Simulation summary

With hybrid DFT (HSE06), we obtain for CaHf2MgO6 (P42/nmc) a calculated band gap of 6.12 eV.

Calculations on CrInO6Te (P-31c) with r²SCAN+U yield a formation energy of -1.78 eV/atom.

With r²SCAN, harmonic, we obtain for Ce2AsO2 (P-3m1) a lowest optical phonon at Γ (negative if imaginary) by r2SCAN of 107 cm⁻¹, a highest phonon at Γ without the LO shift by r2SCAN of 396 cm⁻¹, a lowest phonon among the waves that double the cell (negative if imaginary) by r2SCAN of 70 cm⁻¹, a most imaginary phonon (negative, or 0 if there is none) by r2SCAN of 0 cm⁻¹, a top of the phonon spectrum by r2SCAN of 396 cm⁻¹ and a mean phonon frequency by r2SCAN of 207 cm⁻¹.

With r²SCAN+U, we obtain for La12Mo11O36 (P-1) a calculated band gap of 1.57 eV.

With r²SCAN+rVV10, we obtain for ordered HfPtSn0.5Ge0.5 (I-42d) a shear modulus of 72 GPa and a Young's modulus of 189 GPa.

With r²SCAN+rVV10, we obtain for ordered Cs0.5Li0.5YGeS3 (R-3) a calculated least direct gap of 2.40 eV.

With band alignment (HSE06, as a correction to r²SCAN), we obtain for the (210) surface of YHfTaO6 (Pna21) (against: SiC) (remark: about 0.8 eV less on a face of like energy) a barrier for electrons from cubic SiC by HSE06 of 2.97 eV.

Calculations on B3BeZr2 (R-3) with DFT (r2SCAN) yield a density of 5.65 g/cm³, an energy above competing phases of 10 meV/atom, a cohesive energy of 6.49 eV/atom and a states at Fermi level of 0.23 per eV per atom.

Calculations on La3Si6N11 (P4bm) with an estimate of Ce³⁺'s light (r²SCAN+U ΔSCF and a learned potential's force constants, scaled to measurement) yield an estimated energy of Ce³⁺'s 5d-4f emission of 2.37 eV.

With r²SCAN, against HSE06's band edges, we obtain for an interstitial H atom in copper aluminum telluride (P-4m2) a defect's donor level, below the conduction-band bottom of 1.14 eV, a defect's acceptor level, above the valence-band top of 0.49 eV, a defect's deepest level, from the nearer band edge of 0.49 eV and a formation energy of interstitial H⁺ at the valence-band top of 1.36 eV.

With DD-r²SCANH with spin-orbit coupling, we obtain for SrNb3Br9 (P-1) a calculated band gap of 2.02 eV.

Calculations on zirconium(II) chloride (P63/mmc) (start: r²SCAN) with G₀W₀@r²SCAN yield a least direct gap by G0W0 from r2SCAN of 2.17 eV and an excess of the least direct gap over the band gap by G0W0 from r2SCAN of 0.71 eV.

With r²SCAN+rVV10, we obtain for the (010) surface of CdNa2Se4Ti (Pc) an ionization potential of 5.54 eV.

With r²SCAN+rVV10, we obtain for quartz-type gallium orthoarsenate a magnetic moment of 0.00 μB/atom.

With r²SCAN+rVV10, we obtain for Ag2Cs2Te4Ti (P42/mcm) a bulk modulus of 24 GPa.

With DFT (r2SCAN), we obtain for the (21-30) surface of BGeO5Pr (P31) an adsorption energy of H2O on a metal or metalloid ion of -2.11 eV, an adsorption energy of NH3 on a metal or metalloid ion of -1.60 eV and an adsorption energy of H2O on a metal or metalloid ion less that of NH3 of -0.50 eV.